{"compound": "SnNiRhLaAs(100) surface", "space_group": "P4/nmm", "system": "4.3 Å film", "method": "GGA-PBEsol", "surface energy γ [J m-2]": 1.10}
{"compound": "L21 GaCo2Cr", "system": "substitutional germanium on the gallium site (Ge_Ga), 1 in 8", "method": "BEEF-vdW", "energy of substitution [eV]": -0.13}
{"compound": "CaZn2GaSi", "space_group": "I-4m2", "method": "GGA-PBEsol", "B_0 [GPa]": 69}
{"compound": "YLaO3", "space_group": "P-6m2", "system": "neutral lanthanum vacancy (V_La), 30-atom cell", "method": "DD-RSH-CAM", "theoretical largest energy gap near the Fermi level [eV]": 2.721, "theoretical HOMO-LUMO gap [eV]": 0.000, "net spin magnetization integrated over the cell [μB]": 3, "maximum site-projected spin moment [μB]": 0.484}
{"compound": "Mg2CuNiGe2", "system": "(010) film, about 12 Å thick ({001} on the underlying tetragonal axes)", "method": "GGA-PBEsol", "E_vac − E_F [eV]": 3.75}
{"compound": "Zr2MoN3", "space_group": "P2_1/m", "method": "r²SCAN", "mass density [g/cc]": 7.759, "nearest-neighbor distance averaged over all atoms [angstrom]": 2.194, "a [angstrom]": 5.558, "cell parameter along the b axis [angstrom]": 3.172, "lattice constant c [angstrom]": 7.780, "∠(a, c) of the conventional cell [degrees]": 90.61}
{"compound": "NiSn2F6(10-10) surface", "space_group": "P-3", "system": "20.3 Å film", "method": "HSE", "theoretical E_gap [eV]": 4.42}
{"compound": "MoTaS3Se", "space_group": "Cm", "method": "MVS", "near-Fermi-level density of states (DOS, window half-width ≈ 0.2 eV) [states/eV per atom]": 0.455}
{"compound": "black ZnP2", "system": "substitutional lead on the zinc site (Pb_Zn) (site 1 of 2), 1 in 16", "method": "r²SCAN", "energy of substitution [eV]": 3.04}
{"compound": "Ru4SrSb12", "space_group": "Im-3", "system": "substitutional arsenic on the antimony site (As_Sb), 1 in 24", "method": "r²SCAN", "a [angstrom]": 9.326, "avg. dopant–NN distance (4 neighbors) [angstrom]": 2.690, "ΔV_atom/V_atom [%]": -0.976}
{"compound": "ZnPt5Rh4", "space_group": "P4/mmm", "method": "MACE-MPA-0 (machine-learned potential)", "V/N [Å³ per atom]": 14.8}
{"compound": "AuNi4Tm", "space_group": "F-43m", "system": "neutral gold antisite on the thulium site (Au_Tm), 24-atom cell", "method": "GGA-PBEsol", "average outward relaxation of the first-neighbor shell around the defect [angstrom]": -0.025, "largest displacement magnitude among host-lattice atoms [angstrom]": 0.032}
{"compound": "Ag3Au2", "space_group": "C2/m", "method": "MS1", "remark": "doubtful: it includes the strain energy of another functional's geometry", "formation energy from the elements [eV/atom]": -0.06}
{"compound": "Cd3BeSe4", "space_group": "P-43m", "method": "PET-MAD-S 1.6 (machine-learned potential)", "arithmetic mean of the Voigt and Reuss shear moduli [GPa]": 21.33, "VRH-averaged elastic modulus E [GPa]": 56.59, "elastic constant C11 [GPa]": 72.61, "elastic constant C12 [GPa]": 45.29, "elastic constant C44 [GPa]": 28.76, "Hill-averaged Poisson ratio": 0.327}
{"compound": "FeGe2(100) surface", "space_group": "I4/mcm", "system": "11.6 Å film", "method": "r²SCAN", "nearest-neighbor distance averaged over all atoms [angstrom]": 2.466, "slab thickness d between the centres of the outermost atoms [angstrom]": 10.78, "smallest interatomic separation [angstrom]": 2.409}
{"compound": "AgF2", "space_group": "I4/mcm", "experiment": "AgF2 (Pbca): volume 13.80 Å³/atom (diffraction)", "method": "r²SCAN", "V/N [Å³ per atom]": 13.8}
{"compound": "SnLiCsCl6(11-20) surface", "space_group": "P312", "system": "13.0 Å film", "method": "HSE", "theoretical direct band gap [eV]": 2.996}
{"compound": "Zn2Hg2PbCdS6", "space_group": "P1", "method": "LDA", "remark": "doubtful: it includes the strain energy of another functional's geometry", "CdHgZnS3–PbHgZnS3 mixing energy (C2 endmembers as reference) [meV/atom]": 7.059}
{"compound": "TaSe2H", "space_group": "R3m", "system": "sheet, 2 layers", "method": "LDA", "conduction band minimum below the vacuum level [eV]": 4.00}
{"compound": "half-Heusler PdZrGe", "system": "substitutional scandium on the zirconium site (Sc_Zr), 1 in 8", "method": "WC", "remark": "doubtful: it includes the strain energy of another functional's geometry", "energy of substitution [eV]": 0.15}
{"compound": "PdLaGe2", "space_group": "Cmcm", "method": "r²SCAN", "a [angstrom]": 4.409, "cell parameter along the b axis [angstrom]": 17.44, "lattice constant c [angstrom]": 4.402, "mass density [g/cc]": 7.665, "nearest-neighbor distance averaged over all atoms [angstrom]": 2.698, "smallest interatomic separation [angstrom]": 2.474}
{"compound": "Y2AgSe", "space_group": "Cmcm", "system": "(001) surface, 6.2 Å film", "method": "HISS", "theoretical E_gap [eV]": 0.00}
{"compound": "Sn2InCu", "space_group": "P4/mmm", "method": "MGGAC", "near-Fermi-level density of states (DOS, window half-width ≈ 0.4 eV) [states/eV per atom]": 0.404}
{"compound": "TaSiTe", "space_group": "P4/nmm", "method": "r²SCAN+rVV10", "a [angstrom]": 3.519, "lattice constant c [angstrom]": 10.13}
{"compound": "Hg2Zn3Te5", "space_group": "R3m", "system": "(11-20) surface, 6.6 Å film", "method": "r²SCAN", "conduction band minimum below the vacuum level [eV]": 3.76}
{"compound": "Ga4InP2Sb3", "space_group": "Cm", "system": "substitutional silicon on the gallium site (Si_Ga) (next to 1 P and 3 Sb), 1 in 12", "method": "optPBE-vdW", "remark": "doubtful: it includes the strain energy of another functional's geometry", "energy of substitution [eV]": 1.22}
{"compound": "ordered Hg0.5Zn0.5O(11-20) surface", "space_group": "R-3m", "system": "4.8 Å film", "method": "LDA", "theoretical direct band gap [eV]": 1.154}
{"compound": "BiSc3Te2", "system": "(001) slab, about 12 Å thick (on the ordered crystal's own axes)", "method": "HSE", "E_vac − E_F [eV]": 3.16}
{"compound": "HgGaSbTe", "space_group": "R3m", "system": "(11-20) surface, 6.6 Å film", "method": "HSE", "theoretical direct band gap [eV]": 1.256}
{"compound": "Ga3B2NP4", "space_group": "R3m", "method": "MACE-MPA-0 (machine-learned potential)", "elastic constant C44 [GPa]": 40.64, "Hill-averaged Poisson ratio": 0.280, "H_V (empirical estimate) [GPa]": 6.460, "longitudinal acoustic velocity (polycrystalline average) [km/s]": 5.863, "isotropic aggregate V_S [km/s]": 3.241, "elastic Debye temperature θ_D [K]": 435.6}
{"compound": "NbCu6O8", "space_group": "Fm-3m", "method": "r²SCAN", "near-Fermi-level density of states (DOS, window half-width ≈ 0.4 eV) [states/eV per atom]": 0.474}
{"compound": "W2S3Se", "space_group": "Cm", "method": "HSE06@PBE", "theoretical direct band gap [eV]": 1.972}